| Compound | Symmetry | System | Theory | Remark | Result | measured |
|---|---|---|---|---|---|---|
| fluorite-type ScH₂ | - | (110) surface plane, 10.0 Å thick film | r²SCAN+rVV10 | - | E_vac − E_F 2.15 eV | - |
| Al1 Ga4 N3 P2 | Cm, #8 | - | SevenNet-0 (machine-learned potential) | - | G_Hill 33.45 GPa; E_Hill 87.36 GPa; highest phonon frequency at q = 0 for the cell used in the calculation 506.3 cm⁻¹; formation energy referenced to the Imm2 phases of Ga₄AlP₅ and Ga₄AlN₅ 323.4 meV/atom | - |
| Fe1 O4 Ti2 | Fd-3m, #227 | - | DFT (PBE) | doubtful | magnetic moment 0.33 μB/atom | - |
| Cd1 Cl3 K1 | Pm-3m, #221 | neutral Cl vacancy, 40-atom cell, chemical potentials of the pure elements | PET-OMAD-S (machine-learned potential) | - | defect formation energy 2.00 eV | - |
| C40 MoSi₂ | - | - | PET-OMat-S (machine-learned potential) | - | average volume per atom 13.5 Å3/atom | MoSi2 (I4/mmm): volume 13.42 Å³/atom (diffraction) |
| C54-TiSi₂ | - | neutral Si vacancy, in the titanium-rich limit, using a cell of 36 atoms | PET-OMat-S (machine-learned potential) | - | defect formation energy 1.29 eV | - |
| cubic double perovskite Ba₂YTaO₆ | - | (110) surface plane, 8.9 Å thick film | DFT (PBEsol) | - | average nearest-neighbor distance 2.142 Å; geometric slab thickness excluding atomic radii 8.473 Å; separation of the closest pair of atoms 1.860 Å | - |
| Au1 Co1 | P4/mmm, #123 | - | EAM (force field) | - | θ_D^el 249.8 K | - |
| As1 Fe2 S2 Sb1 | P-1, #2 | (010) surface plane, 10.8 Å thick film | DFT (PBEsol) | doubtful | E_vac − E_F 4.65 eV | - |
| Ga1 In1 O3 | R-3, #148 | - | r2SCAN meta-GGA | - | elastic tensor component C44 73.93 GPa; ν_H 0.323; longitudinal wave speed c_L in a polycrystal 6.680 km s⁻¹; polycrystalline transverse sound velocity 3.413 km s⁻¹; θ_D^el 510.0 K | - |
| Ag1 Cu1 O4 | Imma, #74 | - | SevenNet-l3i5 (machine-learned potential) | doubtful: it relaxed to a cell whose proportions differ from the given one's by over 8% | minimum optical phonon frequency ω_min at the Γ point (imaginary modes negative) -70.68 cm⁻¹ | - |
| Mn2 Se1 Te1 | R3m, #160 | - | PET-OMat-S (machine-learned potential) | not the ground state | minimum optical phonon frequency ω_min at the Γ point (imaginary modes negative) 37.25 cm⁻¹ | - |
| O4 Si1 Ti1 | Cmmm, #65 | (100) surface plane, 6.2 Å thick film | PBEsol+U | doubtful: it includes the strain energy of another functional's geometry | surface energy per unit area 0.82 J m-2 | - |
| beta-Sn3N4 | P63/m | - | SevenNet-0 (machine-learned potential) | without LO-TO splitting | ω_max(Γ) 704 cm⁻¹ | - |
| Bi1 Cu1 O1 Te1 | P4/nmm, #129 | (100) surface plane, 10.0 Å thick film | r2SCAN meta-GGA | - | surface energy per unit area 0.38 J m-2 | - |
| Mg1 Se2 Zn1 | P6₃mc, #186 | (10-10) surface plane, 10.6 Å thick film | rVV10 | - | conduction band minimum below the vacuum level 4.76 eV | - |
| As1 S1 Se2 Tl3 | Cm, #8 | (010) surface plane, 4.8 Å thick film | r2SCAN meta-GGA | - | average nearest-neighbor distance 2.585 Å; geometric slab thickness excluding atomic radii 5.362 Å; separation of the closest pair of atoms 2.290 Å | - |
| spinel CdIn2O4 | Fd-3m | - | DFT (PBEsol) | - | cell length a 9.191 Å; ρ_calc 6.948 g cm⁻³; average nearest-neighbor distance 2.188 Å; average distance from Cd to its 4 nearest neighbors 2.193 Å | a = 9.166 Å (spinel, powder), density 6.92 g/cm³ (spinel, powder) |
| Sn3SSe5 | Cm | sheet, 1 layer | r²SCAN+D3(BJ) | - | hole conductivity effective mass (directional harmonic mean) 0.404 m_e | - |
| Ir1 O4 Ti1 | Cmmm, #65 | (010) surface plane, 6.5 Å thick film | SevenNet-l3i5 (machine-learned potential) | - | surface energy per unit area 0.64 J m-2 | - |
| Nb1 S3 Te1 W1 | P3m1, #156 | - | PBE+D3(BJ) | doubtful | near-Fermi-level density of states (DOS, window half-width ≈ 0.4 eV) 0.483 states/eV per atom | - |
| Ni3 Pd2 | - | (100)-cut slab, ~7 Å thick ({211} of the parent cubic lattice), outermost Pd replaced by Au | DFT (PBEsol) | - | average nearest-neighbor distance 2.490 Å; out-of-plane distance between the outermost atoms 6.557 Å; nearest-neighbour separation between a substitutional atom and the host film 2.593 Å | - |
| rock-salt CsCl | Fm-3m | (110) surface, 12.2 Å film | PBEsol+D3(BJ) | - | ionization potential 5.37 eV | CsCl (Pm-3m): ionisation energy 7.71 eV (photoelectric threshold) |
| Ag7 Au2 In1 Sn2 | Amm2, #38 | - | r2SCAN meta-GGA | doubtful: it includes the strain energy of another functional's geometry | enthalpy of formation 0.07 eV per atom | - |